First-principles data

Compound	Space group	System	measured	Theory	Remark	Result
MgIn2HfO6	R-3	on the lattice of MgLa2HfO6	-	HSE	-	calculated lowest direct band-gap energy E_dir 3.377 eV
Sn3HfO8	C222	-	-	DD-RSH-CAM	-	calculated lowest direct band-gap energy E_dir 5.881 eV
CBr2Se4	Pna21	-	-	DFT-LDA	doubtful: it relaxed to a cell whose proportions differ from the given one's by over 8%	calculated lowest direct band-gap energy E_dir 1.125 eV
LiNaAl2Se4 (lithium sodium aluminum selenide)	I-42m	with the lattice vectors of LiAgAl2Se4	-	GGA-PBEsol	-	calculated lowest direct band-gap energy E_dir 2.090 eV
AgGaSe2 (AGSe)	P3m1	-	AgGaSe2 (I-42d): band gap 1.7 eV (optical absorption edge)	r²SCAN	-	calculated lowest direct band-gap energy E_dir 0.656 eV
Ga2Se2Te	I41md	+0.75% biaxial strain in the (001) plane	-	HSE	-	calculated lowest direct band-gap energy E_dir 2.668 eV; hole effective mass (harmonic mean over directions) 0.512 m0; elastic strain energy 0.480 meV atom⁻¹; direction-averaged in-plane stress σip (positive for tension) 0.459 GPa
Pb7S5Se2	R-3m	at a pressure of 4 GPa	-	HSE	-	calculated lowest direct band-gap energy E_dir 0.559 eV
SrMoO4 (strontium molybdate)	C2/c	with the lattice vectors of HgMoO4	-	HSE	-	calculated lowest direct band-gap energy E_dir 4.476 eV